Calculated properties

Compound, Symmetry, Case, Theory, Remark, Semilocal ionisation energy [eV], Semilocal electron affinity [eV], experiment
BeZn2Te3(010), "Cc, no. 9", against: water, r2SCAN+rVV10, -, 5.39, 3.04, -
InLiSi2O6 pyroxene(110), -, atoms: as cut, r2SCAN, -, 6.82, 2.25, -
cubic BaSnO3, Pm-3m, "(100) surface, atoms: as cut", r2SCAN+rVV10, from the mean of two faces 2.7 eV apart, 4.76, 3.09, "BaSnO3 (Pm-3m): ionisation energy = 7.01 eV, electron affinity = 3.91 eV"
Ti2ThO6(110), "C2/c, no. 15", atoms: as cut, r2SCAN, -, 7.61, 3.90, -
ScBiS3(001), "Pnma, no. 62", against: Si, r2SCAN+rVV10, -, 6.12, 4.40, -
BeLiBO3(100), "P-1, no. 2", -, r2SCAN+rVV10, -, 7.18, 0.21, -
Ca2O2F2(0001), "P-3m1, no. 164", -, r2SCAN+rVV10, the crystal distorts in a learned potential, 5.94, 1.99, -
ZnLaCsTe3(100), "Cmcm, no. 63", atoms: as cut, r2SCAN+rVV10, -, 4.56, 2.75, -
α-SnSe, Pnma, "(100) surface, against: water", r2SCAN+rVV10, -, 4.63, 3.76, "ionisation energy = 4.92 eV (orthorhombic (GeS-type, Pnma), (100) face, XPS secondary cut-off), electron affinity = 4.03 eV (orthorhombic (GeS-type, Pnma), (100) face, photoemission plus optical absorption)"
AlCsBr4(001), "Pnma, no. 62", atoms: as cut, r2SCAN+rVV10, -, 7.14, 2.10, -
Al3Ca3N5(100), "P-1, no. 2", -, r2SCAN+rVV10, -, 3.89, 0.73, -
Cs2SiAs2(010), "Ibam, no. 72", atoms: as cut, r2SCAN+rVV10, -, 2.24, 0.87, -